Calculations on the (11-20) surface plane of Mg2SeTe [P3m1, #156] (11.0-Å-thick slab) with GGA-PBEsol yield an electron affinity of 3.5 eV.

With WC, we obtain for N_i^{×} in NbRh5Si [P4/mmm, #123] (28-atom supercell, referenced to the pure elements) (remark: doubtful: it includes the strain energy of another functional's geometry) a formation energy of -0.1 eV.

With GGA-PBEsol, we obtain for the (100) surface plane of Hf2Te3 [P21/m, #11] (13.9-Å-thick slab) (remark: doubtful) a density of states within about 0.2 eV of the Fermi level of 0.431 states/eV per atom.

Calculations on a thin (110)-oriented layer of NbMnCoGa (≈10-Å-thick layer) with GGA-PBEsol yield a density of states within about 0.2 eV of the Fermi level of 0.648 states/eV per atom, a spin polarisation near the Fermi level of -26.77 % and a largest spin moment on one atom of 3.116 μB.

With GGA-PBEsol, we obtain for Ti_Al in CsCl-type PdAl (1 out of 16) (remark: doubtful) a substitution energy of 0.8 eV.

With r²SCAN, we obtain for a neutral Li interstitial in Ag2CuInS4 [I-4] (32-atom cell) a density of states within about 0.4 eV of the Fermi level of 0.590 states/eV per atom.

Calculations on a 2D form of Zr2Se3Te [Cc, #9] (number of layers: 1) with rVV10 yield an ionization energy of 5.3 eV.

With MS1, we obtain for Mo_V (site 2 of 2) in V2Ir3Pt3 [P-6m2, #187] (1 out of 6) (remark: doubtful: it includes the strain energy of another functional's geometry) a substitution energy of 1.0 eV.

With HSE, we obtain for Ru7Ir5 [P3m1, #156] a formation energy of 0.0 eV/atom.

Calculations on the (11-20) surface plane of Ti2GeN [R-3m, #166] (6.0-Å-thick slab) with PET-OMat-S (machine-learned potential) yield a surface energy of 1.8 J/m2.

With HSE, we obtain for the (100) surface plane of Sc6CN2 [C2/m, #12] (13.7-Å-thick slab) a density of states within about 0.2 eV of the Fermi level of 0.507 states/eV per atom.

With HSE, we obtain for Bi_S in Rb2Pt3S4 [Fmmm, #69] (1 out of 16) a lattice constant a of 6.446 Å, a lattice constant b of 10.90 Å, a lattice constant c of 13.63 Å, a mean distance from the doped site to its 3 nearest neighbours of 2.697 Å and a change in volume per atom of 2.450 %.

With GGA-PBEsol, we obtain for a neutral Na vacancy (site 2 of 2) in KNa2AcI6 [R3] (30-atom cell) a computed widest gap near the Fermi level of 3.809 eV and a computed gap between filled and empty levels of 0.000 eV.

With HSEsol, we obtain for InGa2P2Sb [Imm2, #44] a computed smallest direct gap of 0.748 eV and a hole mass (harmonic mean over directions) of 0.146 m_e.

Calculations on Ca2NiCuSn4 [Amm2, #38] with PET-OMat-S (machine-learned potential) (remark: without LO-TO splitting) yield a highest zone-center phonon frequency of 232 cm-1.

With r²SCAN, we obtain for v_O^{×} (site 7 of 7) in ThTa2O7 [P-1, #2] (40-atom supercell, referenced to the pure elements) a formation energy of 5.7 eV.

Calculations on the (010) surface plane of YHOSe [P21/m, #11] (11.8-Å-thick slab) with GGA-PBEsol yield an ionization energy of 5.0 eV.

With HISS+SOC, we obtain for Sb2SeTe2 [P-1] a computed smallest direct gap of 0.170 eV. When Sb2SeTe2 (R-3m) is measured, the band gap is 0.34 eV (296 K, optical transmission).

Calculations on O_i^{×} in ZnB2CrO6 [R-3, #148] (40-atom supercell, referenced to the pure elements) with HSE (remark: doubtful: it includes the strain energy of another functional's geometry) yield a formation energy of 3.2 eV.

With r²SCAN, we obtain for Mn8InCo15Si8 [F-43m, #216] a lattice constant a of 11.36 Å.

With optB88-vdW, we obtain for Ti substituting for Zr in Mg2ZrIr3 [P2/m] (1 in 8) (remark: doubtful: it includes the strain energy of another functional's geometry) a substitution energy of 0.2 eV.

Calculations on Se_S^{×} (site 3 of 3) in Zn6S5Se [C2, #5] (36-atom supercell, referenced to the pure elements) with SevenNet-0+D3(BJ) (machine-learned potential) yield a formation energy of 0.4 eV.

With GGA-PBEsol, we obtain for Sc_Ge^{×} in Sc3Fe4Ge2Si2 [Immm, #71] (33-atom supercell, referenced to the pure elements) (remark: not the ground state) a formation energy of 2.2 eV.

With r²SCAN, we obtain for TaNi4P2 [P42/mnm, #136] a lattice constant a of 6.786 Å, a lattice constant c of 3.498 Å, a density of 9.848 g/cm³, a mean distance to the nearest neighbour of 2.250 Å and a shortest distance between two atoms of 2.179 Å.